According to DFT (r2SCAN), a (100)-oriented antiferrodistortive strontium titanate surface (5.6 Å film) has an electron affinity of 2.13 eV. When SrTiO3 (perovskite, Pm-3m) is measured, the electron affinity is 4.1 eV.
According to rVV10, orthorhombic germanium selenide has a lattice constant a of 11.26 Å, a lattice constant b of 3.946 Å, a lattice constant c of 4.508 Å, a density of 5.025 g/cm³, a mean distance to the nearest neighbour of 2.617 Å and a mean spacing of the layers of 5.632 Å. In the lab, it shows a = 10.833, b = 3.836, c = 4.395 Å (orthorhombic alpha-GeSe, single crystal, 250.7 K, Pnma setting, single-crystal XRD, on the paper's own axes) and a density of 5.6 g/cm³ (orthorhombic, 298 K).
According to DFT (PBEsol), a (100)-oriented chalcostibite copper antimony disulfide surface [Pnma, No. 62] (15.0 Å film) has an ionization energy of 5.10 eV. In the lab, CuSbS2 (Pnma) shows an ionisation energy of 4.98 eV (XPS).
According to PBE+D3(BJ), a (010)-oriented In3PAsSb surface [Imm2, No. 44] (6.6 Å film) has an ionization energy of 4.68 eV.